Task: estimate the PBEsol result for Au3Ag2Sn (C2/m).
Answer: calculated density 14.30 g/cm³, average distance from each atom to its closest neighbor 2.832 angstrom, lattice parameter a 8.928 angstrom, lattice parameter b 4.893 angstrom, length of lattice vector c 5.703 angstrom and β angle of the conventional unit cell 120.4 deg

Task: estimate the GFN1-xTB (tight binding) result for NbMoS2Se2 (P-6m2) (+3% biaxial strain in the (0001) plane) (remark: doubtful: it relaxed to a cell whose proportions differ from the given one's by over 8%).
Answer: average volume per atom 19 Å³/atom

Task: estimate the PET-OMat-S (machine-learned potential) result for rutile VO2 (P42/mnm) (-1% uniaxial strain along [100]).
Answer: average volume per atom 10 Å³/atom
When unstrained VO2 (P42/mnm) is measured, the volume is 9.77 Å³/atom (diffraction).

Q: What does PBE give for ZnPbSe2 (P4mm)?
A: The DOS near EF (about ±0.2 eV) is 0.237 states/eV per atom and the average Fermi velocity is 5.483 10⁵ m/s.